First-principles data

| Formula | Symmetry | Case | Theory | Remark | Calculated Eg [eV] | lab value |
|---|---|---|---|---|---|---|
| MgCoTe3 | #11 | - | r²SCAN+rVV10 | - | 0.00 | - |
| VCo2Pt | I-4m2 | - | r2SCAN | - | 0.00 | - |
| Pa2GeS | P4/mmm | - | r2SCAN | - | 0.00 | - |
| KAgF3 | #62 | - | HSE06 | - | 2.07 | - |
| BiFeO3 | #4 | - | HSE06 | - | 3.63 | - |
| CaBi2O4 | #12 | - | HSE06 | - | 2.87 | - |
| TiO2-II | #60 | - | HSE06 | - | 4.20 | TiO2 (Pbcn): optical gap 3.18 eV (nanostructure, roughly, taken as an indirect gap, at an unstated temperature, by EELS and diffuse reflectance, on a nanocrystalline powder) |
| Te2S3 | #154 | - | r²SCAN+rVV10 | - | 1.00 | - |
| P2O5 | #15 | - | r2SCAN | - | 5.92 | P2O5 (amorphous): optical gap 8.6 eV (UV absorption edge) |
| Bi2Cu2O5 | #60 | - | r²SCAN+rVV10 | - | 0.86 | - |
| FeRuSi | #63 | - | r2SCAN | - | 0.00 | - |
| MgW2CN2 | P63/mmc | - | r2SCAN | without spin-orbit coupling | 0.00 | - |
| SbAsO5 | #19 | no spin | r²SCAN+rVV10 | - | 1.80 | - |
| NiO | #194 | - | HSE06 | - | 4.38 | NiO (Fm-3m): band gap 4.2 eV (probably optical gap) |
| ErMn3B | #99 | - | r2SCAN | 4f levels left out | 0.00 | - |
| Ni3IrO6 | #146 | - | HSE06 | - | 0.99 | - |